* Ta₂Nb₂ZrWN₆ (space group P6̄), on the lattice of Ta2Nb2MoWN6: DFT (PBE) density of states within about 0.4 eV of the Fermi level 0.126 states/eV per atom
* Y₂BiAlO₆ (space group Fm3̄m): DFT (PBE) computed smallest direct gap 1.741 eV
* InS, free-standing 2D crystal: PW91 computed band gap 1.63 eV
* NiPtF₆ (space group R3̄), -1.5% biaxial strain in the (0001) plane: LDA+U largest spin moment on one atom 1.710 μB
* Ta3NiSi4 (space group Pm): WC (remark: doubtful: the average over energy may be far from the value at the Fermi level itself, and can even change the other way) density of states within about 0.2 eV of the Fermi level 0.438 states/eV per atom
* IrFeCoSi (space group F4̄3m): MACE-MPA-0 (machine-learned potential) volume 12.4 Å³/atom
* Ba₂CaHf₃O₉ (space group Amm2): DFT (PBE) volume 14.7 Å³/atom
* FeGa₂Te₄ (space group P4̄2m), at 6 GPa: DFT (PBE) volume 27.1 Å³/atom
* Ga₂B₂N₃As (space group Pmm2), at 4 GPa: GLLB-SC mean electron mass 0.57 m_e
* Ti5CoAl10 (space group P4mm): PET-OMat-S (machine-learned potential) elastic constant C44 88.88 GPa, Poisson's ratio (Hill average) 0.233, longitudinal speed of sound in a polycrystal 7.358 km/s, transverse speed of sound in a polycrystal 4.341 km/s, elastic Debye temperature 574.8 K
* ordered MgSe₀.₂₅Te₀.₇₅ (space group P3m1), +0.5% biaxial strain in the (0001) plane: DFT (PBE) computed smallest direct gap 1.956 eV
* TaAs (space group I4₁md), -1.5% biaxial strain in the (001) plane: DFT-LDA energy relative to the unstrained cell 8.419 meV/atom, mean in-plane stress, positive in tension -5.176 GPa
* rock-salt InN (space group Fm-3m): DFT-LDA computed band gap 0.17 eV; vs experimental value: InN (wurtzite, P63mc): band gap = 0.7 eV (298 K, approximate)
* HfTiMo₂S₈ (space group C2/m): DFT (PBE) density of states within about 0.4 eV of the Fermi level 0.553 states/eV per atom
* CaFe₂PAs (space group I4mm): DFT (PBEsol) lattice constant a 3.867 Å, lattice constant c 9.984 Å, density 5.730 g/cm³, mean distance to the nearest neighbour 2.378 Å, shortest distance from P to its first shell of neighbours 2.182 Å, longest distance from P to its first shell of neighbours 2.182 Å
* ordered Si₀.₅Ge₀.₅ (space group Pmma): DFT (PBE) computed band gap 0.27 eV; vs experimental value: Si0.5Ge0.5 (alloy, amorphous): optical gap = 1.43 eV (film, hydrogenated a-Si,Ge:H, about 50 at.% Ge, magnetron sputtered, Tauc plot)
* Cd₃Mg₄S₄Se₃ (space group R3m), +2.4% biaxial strain in the (11-20) plane: DFT (PBEsol) strain normal to the (11-20) plane -2.209 %
* MnBr₂, free-standing 2D crystal: DFT-LDA (remark: not the ground state) ionization energy 5.74 eV
* Ta2AuCu (space group Pmmm): DFT (PBE) density 15.69 g/cm³, mean distance to the nearest neighbour 2.789 Å, lattice constant a 2.861 Å, lattice constant b 4.053 Å, lattice constant c 5.681 Å, mean distance from the Cu site to its 12 nearest neighbours 2.839 Å
* cubic CsPbCl₃ (space group Pm3̄m): DFT (PBEsol) lattice constant a 5.613 Å, density 4.192 g/cm³, mean distance to the nearest neighbour 3.039 Å, shortest distance from Cl to its first shell of neighbours 2.807 Å, longest distance from Cl to its first shell of neighbours 2.807 Å; vs experimental value: a = 5.605 Å (cubic), density = 4.168 g/cm³ (cubic perovskite, 323 K, X-ray density)
* Co₃NiSi₈ (space group C2/m), +1% uniaxial strain along [010], other dimensions held: DFT-LDA computed band gap 0.00 eV
* Zn₄AlVO₈ (space group P2/m): MACE-MPA-0 (machine-learned potential) volume 10.6 Å³/atom
* Pt₃Ni₃P₂ (space group P4̄m2): RPBE volume 13.5 Å³/atom
* CSi₇ (space group Cm), -0.75% biaxial strain in the (001) plane: GFN1-xTB (tight binding) volume 18.7 Å³/atom
* Mo₂CoNi₂ (space group I4mm): DFT (r2SCAN) net moment 0.42 μB/atom
* K2MnV4O13 (space group I4mm): PBE+U net moment 0.15 μB/atom
* Li₂TaPO₆ (space group R3): DFT (PBE) elastic constant C13 116.7 GPa, elastic constant C33 335.5 GPa, elastic constant C44 145.3 GPa, Poisson's ratio (Hill average) 0.204, longitudinal speed of sound in a polycrystal 7.663 km/s, transverse speed of sound in a polycrystal 4.675 km/s
* rock-salt PbSe (space group Fm3̄m), +2% biaxial strain in the (111) plane: PET-OMAD-S (machine-learned potential) volume 28.8 Å³/atom; vs experimental value: unstrained PbSe (Fm-3m): volume = 28.71 Å³/atom (diffraction)
* V₇NiO₁₂F₄ (space group Cm): PBE+U net moment 0.46 μB/atom
* Sr₂FeNiO₆ (space group P4/mmm): DFT (PBE) lattice constant a 3.853 Å, lattice constant c 7.632 Å, density 5.653 g/cm³, mean distance to the nearest neighbour 2.061 Å, shortest distance from Ni to its first shell of neighbours 1.927 Å, longest distance from Ni to its first shell of neighbours 1.942 Å
* ZrGeSi₂O₈ (space group I4̄): DFT (PBEsol) energy of formation -2.56 eV/atom
* Ga₄PN₃ (space group P4̄3m): r²SCAN+SOC Vickers hardness (empirical estimate) 13.45 GPa, longitudinal speed of sound in a polycrystal 7.052 km/s, transverse speed of sound in a polycrystal 4.036 km/s, elastic Debye temperature 562.6 K